According to HSE, ordered Ge0.75Si0.25O2 (R-3) has a calculated smallest direct gap of 3.406 eV.

At the HSE06@PBE level, baddeleyite (ZrO2) shows a calculated smallest direct gap of 5.635 eV. Experimentally, it has a smallest direct gap of 5.3 eV (monoclinic, electron energy loss spectroscopy).

According to GGA-PBEsol, Ba3Zr2S7 (I4/mmm) has a calculated smallest direct gap of 0.734 eV. Experimentally, Ba3Zr2S7 (P42/mnm) has a band gap of 1.28 eV (single crystal, 295 K, photoluminescence peak).

At the GGA-PBEsol level, TiSiO4 (P2) (-3% equibiaxial strain in (100)) shows a calculated smallest direct gap of 4.069 eV.

According to WC, a 2D sheet of WSeTe (under an in-plane biaxial strain of +3%) has a calculated smallest direct gap of 1.046 eV.

At the GW (G₀W₀@PBEsol) level, ordered Sc0.5Al0.5N (P4/mmm) (+0.8% equibiaxial strain in (100)) shows a calculated smallest direct gap of 1.742 eV.

According to PBE+D3, In5Ga3Se5S3 (Pm) (+2% equibiaxial strain in (001)) (remark: doubtful: the gap is so narrow that the bands may be crossed or inverted) has a calculated smallest direct gap of 0.107 eV.

According to GW (G₀W₀@PBEsol), MgCdHgTe3 (P3m1) has a calculated smallest direct gap of 0.808 eV.

At the HSE06@PBE level, ZrSnS3Se (P3m1) (uniaxial [1-100] strain of -1.5%) shows a calculated smallest direct gap of 2.183 eV.

According to HSE, ordered CdSe0.4Te0.6 (I-4m2) (under 1 GPa pressure) has a calculated smallest direct gap of 1.323 eV.

At the PW91 level, ordered Ge0.125Si0.875 (P-43m) shows a calculated smallest direct gap of 0.422 eV.

At the PBE0@PBE level, CdBiO2Cl (Cmcm) shows a calculated smallest direct gap of 3.902 eV.

According to LAK, ordered Hf0.75Zr0.25O2 (P2/m) (under 3 GPa pressure) has a calculated smallest direct gap of 4.340 eV.

At the GGA-PBEsol level, ScAlO3 perovskite (Pnma) (-0.75% equibiaxial strain in (010)) shows a calculated smallest direct gap of 4.853 eV.

According to PBE0, WSTe (P-3m1) (under biaxial strain of -2.25% in the (0001) plane, other dimensions fixed) has a calculated smallest direct gap of 2.679 eV.

At the LDA level, B2 LiF (under 6 GPa pressure) shows a calculated smallest direct gap of 9.151 eV. Experiment gives LiF (Fm-3m) at ambient pressure a band gap of 14.2 eV.